Simulation summary

Measurements on ZnS (P63mc) find a volume of 19.81 Å³/atom (4-layer polytype, diffraction).
Task: estimate the Stillinger-Weber (force field) result for 4H-ZnS.
Answer: volume 19.7 Å³/atom

Task: estimate the r²SCAN result for monoclinic Mg3Cd3SeSTe4 [Cm] (SL with (m, n) = (2, 2)).
Answer: volume 31.1 Å³/atom

Task: estimate the GGA-PBEsol result for tetragonal Fe3CoAl4 [P4/mmm].
Answer: volume 11.4 Å³/atom

Q: What does GGA-PBEsol give for tetragonal MnRhZn2 [P4/mmm]?
A: The volume is 13.3 Å³/atom.

Q: What does r²SCAN give for Ba2MoWO8 [P2/c] (2 + 2 superlattice)?
A: The volume is 16.8 Å³/atom.

Q: What does r²SCAN give for La2Pd4Sb2AsP [P-4m2] (1 + 1 superlattice)?
A: The volume is 20.9 Å³/atom.

Q: What does EAM (force field) give for Pt2Pd2Fe3Co3 [Pmn21] (2 + 2 superlattice)?
A: The volume is 12.6 Å³/atom.

Q: What does r²SCAN give for rhombohedral ZrMnZn3Hg [R3m] (remark: doubtful)?
A: The volume is 16.8 Å³/atom.

In the lab, Pd (Fm-3m) shows a volume of 14.75 Å³/atom (diffraction).
Q: What does EAM (force field) give for Pd [Im-3m]?
A: The volume is 15.2 Å³/atom.

Q: What does DFT-LDA give for tetragonal Mo2CoNi [I4/mmm]?
A: The volume is 12.3 Å³/atom.

Q: What does r²SCAN give for Pt5Sn [Cmmm]?
A: The volume is 15.9 Å³/atom.

Task: estimate the GGA-PBEsol result for orthorhombic W2CoIr [Pmma] (SL with (m, n) = (1, 1)).
Answer: volume 13.8 Å³/atom

Q: What does PET-OMat-S (machine-learned potential) give for Nb2MoCu [P4/mmm]?
A: The volume is 16.2 Å³/atom.

Task: estimate the GGA-PBEsol result for trigonal Sr2H2O2ClBr [P3m1].
Answer: volume 18.8 Å³/atom

Q: What does r²SCAN give for cubic Li2YAg [F-43m]?
A: The volume is 21.1 Å³/atom.

Task: estimate the r²SCAN result for orthorhombic TiMo [Pmmm] (SL with (m, n) = (1, 1)).
Answer: volume 16.2 Å³/atom